compound; symmetry; case; functional; remark; result; experiment
Na3AuSe2; R-3c; -; HSE; -; theoretical smallest direct gap 3.573 eV; -
Ga2Al2N3P; Cm; -; HSE03+SOC; -; theoretical smallest direct gap 0.447 eV; -
Cu2Ga2SeTe3; C2; -1.2% biaxial strain in the (001) plane; HSE; -; "theoretical smallest direct gap 1.340 eV; energy relative to the unstrained cell 2.189 meV/atom; mean in-plane stress, positive in tension -1.137 GPa"; -
CaSnSe2; R-3m; -; GGA-PBEsol; -; theoretical smallest direct gap 0.825 eV; -
BaAsH; P21/m; -; PBEsol0+SOC; -; "theoretical smallest direct gap 1.657 eV; shear modulus (Hill average) 19.22 GPa; Young's modulus (Hill average) 48.46 GPa; Poisson's ratio (Hill average) 0.260; longitudinal speed of sound in a polycrystal 3.569 km/s; transverse speed of sound in a polycrystal 2.031 km/s"; -
ScSbSe3; P21/m; +2% uniaxial strain along [100], other dimensions held; HSE06+D3(BJ); -; "theoretical smallest direct gap 1.322 eV; energy relative to the unstrained cell 2.700 meV/atom; uniaxial stress, positive in tension 1.752 GPa"; -
CsAgF2; R-3m; -; mTASK; -; theoretical smallest direct gap 5.615 eV; -
Rb2MgCl4; I4/mmm; -; HSE; -; theoretical smallest direct gap 6.460 eV; -
Sb2Se2Te; R-3m; -2% uniaxial strain along [11-20]; r²SCAN; -; theoretical smallest direct gap 0.551 eV; -
Zn4Sn3GeN8; P1; at 10 GPa; optPBE-vdW; -; theoretical smallest direct gap 0.813 eV; -
PbSnO3; R-3; -; HSEsol; -; theoretical smallest direct gap 4.364 eV; PbSnO3 (Fd-3m): band gap 2.8 eV (powder, UV-vis diffuse reflectance)
BaGaH5; P21; -; HSE; -; theoretical smallest direct gap 4.468 eV; -
ScGaAl2N4; P3m1; -0.5% uniaxial strain along [0001]; HSE; -; theoretical smallest direct gap 4.327 eV; -
Ge5SSe2Te2; R3m; -; HSE; -; theoretical smallest direct gap 0.485 eV; -
Hg2CdSeTe2; Cm; on the lattice of Hg2ZnSeTe2; HSE; -; theoretical smallest direct gap 0.460 eV; -
ordered Sc0.5Ga0.5N; Cm; -; HSE; -; theoretical smallest direct gap 3.009 eV; -
PbCdSn2Se4; C2/m; +3% biaxial strain in the (010) plane, other dimensions held; r²SCAN; -; theoretical smallest direct gap 1.066 eV; -
GeBiTe3; R-3; on the lattice of GeSbTe3; HSE12s; -; theoretical smallest direct gap 0.475 eV; -
pyrochlore Ca2Ta2O7; -; -1.5% uniaxial strain along [111]; B3LYP+SOC; -; "theoretical smallest direct gap 3.992 eV; energy relative to the unstrained cell 2.612 meV/atom; uniaxial stress, positive in tension -4.245 GPa"; -
VRhSn; F-43m; on the lattice of TaRhSn; HLE17; -; theoretical smallest direct gap 0.591 eV; -
diamond (C); -; +1.5% shear strain between [110] and [001]; DD-r2SCANH; -; theoretical smallest direct gap 6.916 eV; unstrained C (diamond, Fd-3m): smallest direct gap 7.3 eV (Γ25'v to Γ15c)
Ga3Al3TeSe2S3; P31m; -2% biaxial strain in the (0001) plane; DSH+SOC; -; theoretical smallest direct gap 2.682 eV; -
La2Sc3In2N7; R3m; on the lattice of Y2Sc3In2N7; RS-DDH+SOC; -; theoretical smallest direct gap 1.419 eV; -
Ga2AlP3; P3m1; -1% biaxial strain in the (0001) plane; r2SCAN0; -; theoretical smallest direct gap 3.920 eV; -
wurtzite InP; P63mc; +0.5% uniaxial strain along [1-100]; PBEsol+D3; -; theoretical smallest direct gap 0.719 eV; InP (P63mc): band gap 1.42 eV (nanostructure, 300 K, photoluminescence)
CaSiAs2; I-42d; -; PBEsol0; -; theoretical smallest direct gap 2.609 eV; -
scheelite-type YVO4; I41/a; -; WC; -; theoretical smallest direct gap 2.846 eV; YVO4 (zircon, I41/amd): band gap 3.8 eV (single crystal, optical absorption and reflectance)
Cs2BiOF5; I4mm; -; DD-RSH-CAM; -; theoretical smallest direct gap 7.408 eV; -
CdHgZn2S4; R3m; -4.5% uniaxial strain along [11-20], other dimensions held; GGA-PBEsol; -; theoretical smallest direct gap 0.541 eV; -
RaPbSeO6; P312; -; HSE; -; theoretical smallest direct gap 2.990 eV; -
GeC; R-3m; -1.5% biaxial strain in the (0001) plane; PBEsol+D3(BJ); doubtful: the gap is so narrow that the bands may be crossed or inverted; theoretical smallest direct gap 2.019 eV; -
ordered InP0.5Sb0.5; Cm; -; GW (G0W0 from HSE06); -; theoretical smallest direct gap 0.578 eV; -